## monoclinic Mn$_{5}$Ti$_{3}$Ge$_{2}$O$_{20}$ in P2/m, #10
r2SCAN+U results
compression modulus: 244 GPa

## tetragonal Co$_{7}$Ni$_{8}$Ga in P4/mmm, #123, (112) face
DFT-r2SCAN results
WF: 4.61 eV

## rhombohedral Ga$_{2}$As$_{2}$H$_{2}$ICl in R3m, #160
HSE06+D3 results
calculated band gap: 1.41 eV

## rhombohedral NaZrSe$_{2}$ in R$\bar{3}$m, #166
DFT-r2SCAN results
volume: 22.6 Å3/atom

## MgIn2GeAsP3 in Cm
DFT-HSE06 results
formation energy from the elements: -0.35 eV per atom

## cubic Sr$_{2}$C$_{3}$ in I$\bar{4}$3d, #220
DFT-r2SCAN results
density ρ: 3.86 g/cm^3
formation energy with respect to competing phases: 77 meV per atom
cohesive energy per atom: 5.38 eV per atom
density of states at the Fermi energy: 0.28 per eV per atom

## cubic K$_{3}$BiTe$_{3}$ in P2$_{1}$3, #198
DFT-HSE06 results
calculated band gap: 2.18 eV

## orthorhombic ScAl$_{3}$O$_{6}$ in Pbcn, #60
DFT-r2SCAN results
shear modulus G: 63 GPa
modulus of elasticity: 168 GPa

## HBO2 in Cc
DFT-r2SCAN results
volume: 7.0 Å3/atom
lab value: HBO2 (P21/c): volume 8.88 Å³/atom (diffraction)

## orthorhombic HfZrO in Cmmm, #65
DFT-r2SCAN results
formation energy from the elements: -1.86 eV per atom

## rhombohedral PbSnO$_{3}$ in R$\bar{3}$, #148
Meep, on r2SCAN+rVV10 with the gap of HSE06 results
extinction ratio of the wire-grid polariser at a wavelength of 193 nm: 33.3 dB
WGP transmittance at 193 nm: 29 %

## tetragonal Cd$_{2}$OTe in I$\bar{4}$2d, #122
DFT-HSE06 results
volume: 23.8 Å3/atom

## tetragonal YMg$_{2}$Si$_{2}$ in P4/mmm, #123, (112) face
DFT-r2SCAN results
surface formation energy: 1.06 J/m²

## BaSr3Sc2Ga2O10 in Ama2
DFT-r2SCAN results
density ρ: 4.73 g/cm^3
formation energy with respect to competing phases: 25 meV per atom
cohesive energy per atom: 5.80 eV per atom

## rhombohedral TiNb$_{2}$W$_{2}$C$_{5}$ in R$\bar{3}$m, #166
DFT-r2SCAN results
density ρ: 10.37 g/cm^3
formation energy with respect to competing phases: 76 meV per atom
cohesive energy per atom: 7.62 eV per atom
density of states at the Fermi energy: 0.24 per eV per atom

## Ti3VAl2N2 in P3m1
DFT-PBEsol results
shear modulus G: 128 GPa
modulus of elasticity: 308 GPa